Formula; Space group; Case; Method; Remark; Result; expt.
D023 ZrAl3; I4/mmm; external pressure of 7.5 GPa; EAM (force field); -; volume 17.0 Å^3/atom; ZrAl3 (I4/mmm) at ambient pressure: volume 17.26 Å³/atom (diffraction)
hexagonal Ti7V; P-6m2; -; PBEsol; -; volume 16.3 Å^3/atom; -
moissanite-6H (SiC); -; -; PBE; -; E − E(R3m) -0.01 meV per atom; -
monoclinic Ga2AlBP4; Pm; -; PBEsol+D3(BJ); -; computed energy gap 0.67 eV; -
Ge4S2SeTe; Pm; +1% biaxial strain in the (001) plane; GW (G0W0 from PBE); -; computed energy gap 1.09 eV; -
cubic CoPt; Pm-3m; external pressure of 4 GPa; PBEsol; -; magnetization M 1.15 μB/atom; CoPt (tetragonal, P4/mmm) at ambient pressure: saturation moment per atom 1.18 μB
AlB2-type CaSi2; -; -; rVV10; -; "near-Fermi-level density of states (DOS, window half-width ≈ 0.2 eV) 0.542 states/eV per atom; average Fermi velocity 6.627 10⁵ m/s; E − E(R-3m) 110.1 meV per atom"; -
tetragonal Pb2TiRuO6; P4/mmm; -; MS2; doubtful: it includes the strain energy of another functional's geometry; ΔEf -1.76 eV atom⁻¹; -